DFT results

MgGaAlSeS2Te in P1, +1.6% biaxial strain in the (001) plane
functional: SOGGA
calculated smallest valence-to-conduction band gap at the same k-point: 1.974 eV

SiGeN2O in P1, +0.75% biaxial strain in the (001) plane
functional: HSE06 hybrid DFT
calculated smallest valence-to-conduction band gap at the same k-point: 5.292 eV
total energy per atom referenced to zero strain: 1.109 meV atom⁻¹
mean in-plane stress σ<sub>∥</sub> (positive = tensile): 1.940 GPa

GaAlB<sub>2</sub>N<sub>4</sub> in R3m, #160, (0001) plane strained biaxially by -0.5%
functional: DSH
calculated smallest valence-to-conduction band gap at the same k-point: 5.711 eV

corundum-type gallium(III) oxide, +4.5% uniaxial deformation along [1-100], cell otherwise fixed
functional: RS-DDH
calculated smallest valence-to-conduction band gap at the same k-point: 4.825 eV
experiment: unstrained Ga2O3 (α (corundum), R-3c): smallest direct gap 5.3 eV

palmierite-type Ba<sub>3</sub>Nb<sub>2</sub>O<sub>8</sub> in R-3m, #166, (0001) plane strained biaxially by -0.8%
functional: HISS
calculated smallest valence-to-conduction band gap at the same k-point: 7.023 eV

NaSr<sub>2</sub>LaSe<sub>4</sub> in P2/m, #10, -1.5% (001) biaxial strain, out-of-plane dimension fixed
functional: M06-SX
calculated smallest valence-to-conduction band gap at the same k-point: 2.413 eV

AlScIn<sub>2</sub>N<sub>4</sub> in Cmmm, #65
functional: evGW@r2SCAN
calculated smallest valence-to-conduction band gap at the same k-point: 2.140 eV

ordered Sr<sub>0.25</sub>Ba<sub>0.75</sub>S in P4/mmm, #123
functional: HSE06 hybrid DFT
calculated smallest valence-to-conduction band gap at the same k-point: 3.167 eV

ScBi<sub>2</sub>SbS<sub>6</sub> in P1, #1, +2.4% uniaxial deformation along [001], cell otherwise fixed
functional: DFT (PBEsol)
calculated smallest valence-to-conduction band gap at the same k-point: 1.562 eV

AgCuMgSnTe<sub>4</sub> in I-4, #82, ε_[001] = +1%, uniaxial
functional: GW (G0W0 from HSE06)
calculated smallest valence-to-conduction band gap at the same k-point: 0.877 eV

Sn3S2Se4 in P-3m1
functional: PBE0
calculated smallest valence-to-conduction band gap at the same k-point: 2.458 eV

bismuth(III) sulfide (Bi<sub>2</sub>S<sub>3</sub>) in R-3c, #167
functional: HSE06 hybrid DFT
calculated smallest valence-to-conduction band gap at the same k-point: 2.026 eV
experiment: Bi2S3 (Pnma): smallest direct gap 1.7 eV (electrodeposited film)

Al<sub>2</sub>SbBi in I-42d, #122
functional: revPBE0
calculated smallest valence-to-conduction band gap at the same k-point: 1.802 eV

hafnium trisulfide (HfS<sub>3</sub>) in P2<sub>1</sub>/m, #11, ε_[100] = +2%, uniaxial
functional: HSE06+D3
calculated smallest valence-to-conduction band gap at the same k-point: 1.954 eV
total energy per atom referenced to zero strain: 2.459 meV atom⁻¹
σ (uniaxial, tension positive): 1.987 GPa
experiment: HfS3 (monoclinic ZrSe3-type, P21/m): smallest direct gap 2.3 eV (nanostructure, UV-vis-NIR absorption)

GaAl3As4 in P-43m, +3% biaxial strain in the (001) plane
functional: revTPSS
calculated smallest valence-to-conduction band gap at the same k-point: 1.107 eV
experiment: unstrained Ga0.25Al0.75As (alloy, F-43m): smallest direct gap 2.42 eV (300 K, Schottky barrier photoresponse)

Ca2ZrSnN4 in P2/m, at 6 GPa
functional: HSE06 hybrid DFT
calculated smallest valence-to-conduction band gap at the same k-point: 2.230 eV

CaY<sub>2</sub>GeO<sub>6</sub> in R-3, #148
functional: r2SCAN+rVV10
calculated smallest valence-to-conduction band gap at the same k-point: 5.311 eV

Sn<sub>2</sub>HfSiO<sub>6</sub> in R3, #146, (0001) plane strained biaxially by -3%
functional: sX-LDA
calculated smallest valence-to-conduction band gap at the same k-point: 3.719 eV
total energy per atom referenced to zero strain: 26.28 meV atom⁻¹
mean in-plane stress σ<sub>∥</sub> (positive = tensile): -9.590 GPa

Ti<sub>3</sub>S<sub>5</sub>Se in R3, #146, at the lattice parameters of Hf<sub>3</sub>S<sub>5</sub>Se
functional: r2SCAN+D3(BJ)
calculated smallest valence-to-conduction band gap at the same k-point: 0.524 eV

ordered InP<sub>0.4</sub>As<sub>0.6</sub> in I-4m2, #119
functional: HSE06 hybrid DFT
calculated smallest valence-to-conduction band gap at the same k-point: 0.721 eV
orientationally averaged effective hole mass (harmonic average): 0.115 m_e
experiment: InP0.4As0.6 (alloy, F-43m): band gap 0.79 eV (film, 77 K, photoluminescence)

Cu2CdTiS4 in I-42m, -1.5% uniaxial strain along [100], other dimensions held
functional: HSE06 hybrid DFT
calculated smallest valence-to-conduction band gap at the same k-point: 1.833 eV

chalcopyrite copper indium sulfide in I-42d, #122, (001) plane strained biaxially by -3%
functional: HSEsol
calculated smallest valence-to-conduction band gap at the same k-point: 1.069 eV
experiment: unstrained CuInS2 (chalcopyrite, I-42d): band gap 1.55 eV (direct)

CsRbK4Te2H2 in I4/mmm, -3% uniaxial strain along [110]
functional: HSE06 hybrid DFT
calculated smallest valence-to-conduction band gap at the same k-point: 3.136 eV

CsKSe in F-43m, #216, at the lattice parameters of CsKS
functional: DFT (PBEsol)
calculated smallest valence-to-conduction band gap at the same k-point: 2.695 eV

CsPN2 in Fd-3m
functional: r2SCAN meta-GGA
calculated smallest valence-to-conduction band gap at the same k-point: 3.138 eV

KSrRhF<sub>6</sub> in P312, #149, +1.5% (11-20) biaxial strain, out-of-plane dimension fixed
functional: OFR2
calculated smallest valence-to-conduction band gap at the same k-point: 2.183 eV

GaIn<sub>4</sub>P<sub>2</sub>As<sub>3</sub> in Imm2, #44, (001) plane strained biaxially by +2%
functional: r2SCAN meta-GGA
calculated smallest valence-to-conduction band gap at the same k-point: 0.381 eV

Sn2PtS3Se3 in Cm, +2% biaxial strain in the (001) plane, other dimensions held
functional: DD-r2SCANH
calculated smallest valence-to-conduction band gap at the same k-point: 1.884 eV

hexagonal lithium peroxide in P6<sub>3</sub>/mmc, #194, (0001) plane strained biaxially by +0.8%
functional: DD-RSH-CAM
calculated smallest valence-to-conduction band gap at the same k-point: 7.024 eV
experiment: unstrained LiO (P63/mmc): optical gap 3.0 eV (powder, 295 K, UV/Vis diffuse reflectance)

NaAu<sub>2</sub>PSe<sub>4</sub> in I222, #23, at 1.5 GPa
functional: evGW0@r2SCAN
calculated smallest valence-to-conduction band gap at the same k-point: 2.139 eV

CsSrH<sub>2</sub>F in P4/mmm, #123
functional: HSE06 hybrid DFT
calculated smallest valence-to-conduction band gap at the same k-point: 3.790 eV

CdZn<sub>4</sub>Se<sub>4</sub>Te in Imm2, #44
functional: HSE06 hybrid DFT
calculated smallest valence-to-conduction band gap at the same k-point: 1.626 eV